[MACE-MPA-0 (machine-learned potential)] NiIn₄ (space group Ccce): volume = 23.1 Å³/atom
[PBE] zinc-blende AlAs (space group F-43m): volume = 23.5 Å³/atom; vs experimental value: volume 22.67 Å³/atom (diffraction)
[r2SCAN+D3(BJ)] Y₅In₃O₁₂ (space group P1): volume = 13.2 Å³/atom
[PBEsol] Sr₆CaLa₇ (space group Pm): volume = 40.6 Å³/atom
[CHGNet 0.3.0 (machine-learned potential)] Mo: volume = 15.9 Å³/atom; vs experimental value: volume 15.58 Å³/atom (diffraction)
[MACE-MPA-0 (machine-learned potential)] Ba2TiNbO6 (space group P4/mmm): volume = 13.8 Å³/atom
[LDA] Nb₂W₃Mo₂ (space group C2/m): volume = 15.7 Å³/atom
[SevenNet-0 (machine-learned potential)] ilmenite-type ZnTiO₃: volume = 10.7 Å³/atom
[r2SCAN] GeSb₂Se₂Te₂ (space group R3̄m): volume = 27.3 Å³/atom
[PBEsol] LaSn₄ (space group Cmcm): volume = 26.9 Å³/atom
[PET-OMat-S (machine-learned potential)] CoNiIn₂ (space group P4/mmm): volume = 15.5 Å³/atom
[PBEsol] Mo₂GeSi₃ (space group Amm2): volume = 13.6 Å³/atom